Computed values

orthorhombic Zr2LaNaO6 (space group #31) by r²SCAN → formation energy -3.53 eV per atom
monoclinic Cu7Pd3 (space group #12) by MEAM (force field) → bulk modulus 162 GPa
rhombohedral Pb2SeBr2 (space group #166), -1.2% uniaxial strain along [1-100] by HSE06 → calculated smallest direct gap 2.034 eV
tetragonal Co4Sc5Ge (space group #123) by r²SCAN → bulk modulus 97 GPa
Cs2SiF6 (space group Fm-3m) by r²SCAN → volume 19.4 Å³ per atom; vs measured: volume = 19.52 Å³/atom (diffraction)
orthorhombic Ga3YN4 (space group #25) by PET-OMat-S (machine-learned potential) → bulk modulus 140 GPa
MgZnC (space group F-43m) by HSE06 → onset of strong absorption (10 per μm) 2.997 eV, reflectance at 589 nm 25.23 %, refractive index at 589 nm 2.991, extinction coefficient at 589 nm 0.271, refractive index at 193 nm 2.500, extinction coefficient at 193 nm 1.809
tetragonal xenon difluoride (space group #139) by r2SCAN+D4 → volume 21.0 Å³ per atom